Calculated properties

With LDA, we obtain for a 2D form of WSSe (R3m, rhombohedral) (4-layer) (remark: doubtful: the gap is so narrow that the bands may be crossed or inverted) a computed smallest direct gap of 0.329 eV. Experimentally, WSSe (alloy, P63/mmc) has an optical gap of 1.77 eV (1 layer, micro-photoluminescence peak). With PBEsol, we obtain for the (010) face of zirconium germanate (Cmmm, orthorhombic) (t_film = 6.7 Å) a computed smallest direct gap of 1.865 eV. With HSE06@PBE, we obtain for the (110) face of indium phosphide (t_film = 22.8 Å) a computed smallest direct gap of 1.587 eV. Experimentally, bulk InP (F-43m) has a band gap of 1.35 eV (300 K). Calculations on the (110) surface of Sr2HfSiO6 (Fm-3m) (10.9 Å film) with HSE06@PBE yield a computed smallest direct gap of 2.903 eV. Calculations on the (010) face of calcium fluoride (Pmc2₁, orthorhombic) (t_film = 8.3 Å) with HSE06@PBE yield a computed smallest direct gap of 7.970 eV. Measurements on bulk CaF2 (Fm-3m) find a smallest direct gap of 12.1 eV (far-UV reflectance). With SCAN, we obtain for the (11-20) face of ordered CdSe₀.₅Te₀.₅ (P3m1, trigonal) (t_film = 4.4 Å) a computed smallest direct gap of 2.479 eV. With LDA, we obtain for the (111) face of antifluorite magnesium germanide (Fm-3m, cubic) (t_film = 11.1 Å) a computed smallest direct gap of 0.606 eV. As measured, bulk Mg2Ge (antifluorite, Fm-3m) has a smallest direct gap of 1.64 eV (E0 transition at k = 0, tentative assignment, electroreflectance). With HSE06, we obtain for the (100) surface of HPbOBr (Pnma) (3.6 Å film) a computed smallest direct gap of 3.841 eV. Calculations on the (100) face of delta-zinc chloride (t_film = 9.6 Å) with RPBE yield a computed smallest direct gap of 3.361 eV. With rSCAN, we obtain for the (110) face of tetragonal lithium metaborate (t_film = 7.4 Å) a computed smallest direct gap of 6.453 eV. Measurements on bulk LiBO2 (P21/c) find an optical gap of 7.56 eV (vacuum-UV transmission cutoff). With HSE06@PBE, we obtain for Na₂PdC₂ (P-3m1, trigonal) a computed smallest direct gap of 1.830 eV. Experimentally, it has a smallest direct gap of 2.09 eV (powder, diffuse reflectance). Calculations on the (11-20) surface of GaBNP (R3m) (6.4 Å film) with PBE yield a computed smallest direct gap of 1.248 eV.